## tetragonal ordered Sc$_{0.5}$Al$_{0.5}$N in P4/mmm, no. 123, [100]–[001] shear strain: +1.5%
r2SCAN results
average nearest-neighbor distance: 2.153 Å
distance from scandium to the closest atom in its first coordination shell: 2.153 Å
longest Sc–neighbour distance in the first coordination sphere: 2.159 Å

## trigonal C6 Pb1 Si5 in P31m, no. 157
PBE results
remark: without LO-TO splitting
top zone-centre optical mode: 865 cm-1

## monoclinic Bi1 N4 O4 Ta3 in Cm, no. 8
r2SCAN results
average volume per atom: 14 Å^3/atom

## β-GaSe, external pressure of 0.5 GPa
PBE+D3(BJ) results
average volume per atom: 24 Å^3/atom
experiment: GaSe (P63/mmc) at ambient pressure: volume = 24.24 Å³/atom (diffraction)